InCr3O4Cl4, sheet by PBEsol → unit-cell edge length a 6.549 Å, b 7.745 Å, average nearest-neighbor distance 2.108 Å, z$_{max}$ − z$_{min}$ of the atomic positions 5.193 Å, shortest Cr–neighbor distance in the first coordination shell 1.949 Å, maximum first-shell bond length around chromium 2.045 Å
ordered In$_{0.5}$Ga$_{0.25}$Al$_{0.25}$N (Fmm2) by PBE → unit-cell edge length a 6.726 Å, b 13.52 Å, lattice parameter c 9.463 Å, D$_{calc}$ 5.902 g cm⁻³, average nearest-neighbor distance 1.986 Å
Zr$_{2}$LaKO$_{6}$ (P4/mmm) by PBEsol → unit-cell edge length a 4.093 Å, lattice parameter c 8.306 Å, D$_{calc}$ 5.446 g cm⁻³, average nearest-neighbor distance 2.217 Å, shortest Zr–neighbor distance in the first coordination shell 2.063 Å, maximum first-shell bond length around zirconium 2.090 Å
V$_{2}$PbF$_{8}$ (I4/mmm) by PBE+U → unit-cell edge length a 4.997 Å, lattice parameter c 12.05 Å
InGaNAs (P3m1), +2.4% uniaxial strain along [11-20] by PBEsol → unit-cell edge length a 3.744 Å, lattice parameter c 12.38 Å, D$_{calc}$ 5.949 g cm⁻³, average nearest-neighbor distance 2.193 Å, shortest As–neighbor distance in the first coordination shell 2.364 Å, maximum first-shell bond length around arsenic 2.673 Å
Ni$_{2}$PdPt$_{3}$Fe$_{2}$ (Pmm2), -1.6% uniaxial strain along [001] by PBEsol → unit-cell edge length a 3.750 Å, b 3.802 Å, lattice parameter c 7.331 Å, D$_{calc}$ 14.63 g cm⁻³, average nearest-neighbor distance 2.578 Å, shortest Pd–neighbor distance in the first coordination shell 2.593 Å
Ni$_{2}$TeCS$_{2}$ (P2$_{1}$), +0.5% biaxial strain in the (001) plane by PBE → unit-cell edge length a 5.377 Å, b 5.971 Å, lattice parameter c 5.988 Å, D$_{calc}$ 5.565 g cm⁻³, average nearest-neighbor distance 2.028 Å, shortest C–neighbor distance in the first coordination shell 1.708 Å
ZrHf$_{3}$CN$_{3}$ (Pmm2), -1% biaxial strain in the (001) plane by PBEsol → unit-cell edge length a 3.178 Å, b 4.481 Å, lattice parameter c 6.470 Å, D$_{calc}$ 12.27 g cm⁻³, average nearest-neighbor distance 2.238 Å, shortest Zr–neighbor distance in the first coordination shell 2.241 Å
Cu$_{2}$Au (I4/mmm), -0.5% uniaxial strain along [110] by PBEsol → unit-cell edge length a 3.035 Å, lattice parameter c 8.633 Å, D$_{calc}$ 13.53 g cm⁻³, average nearest-neighbor distance 2.529 Å, shortest Cu–neighbor distance in the first coordination shell 2.475 Å, maximum first-shell bond length around copper 3.077 Å
orthorhombic chromium(III) vanadate (Cmcm), -1% uniaxial strain along [001] by PBE → unit-cell edge length a 5.598 Å, b 8.369 Å, lattice parameter c 6.042 Å, D$_{calc}$ 3.917 g cm⁻³, average nearest-neighbor distance 1.764 Å, shortest O–neighbor distance in the first coordination shell 1.669 Å; vs experiment: CrVO4 (orthorhombic CrVO4-type (phase III), Cmcm): a = 5.568, b = 8.208, c = 5.977 Å (300 K, powder XRD, on the paper's own axes)
rocksalt caesium iodide by PBEsol → unit-cell edge length a 7.632 Å, D$_{calc}$ 3.882 g cm⁻³, average nearest-neighbor distance 3.816 Å; vs experiment: a = 7.66 Å (β, rock-salt); CsI (cubic, Pm-3m): density = 4.51 g/cm³ (298 K)
2H-NbLiS$_{2}$ by PBEsol → unit-cell edge length a 3.330 Å, lattice parameter c 12.85 Å, D$_{calc}$ 4.412 g cm⁻³, average nearest-neighbor distance 2.491 Å; vs experiment: a = 3.331, c = 12.9 Å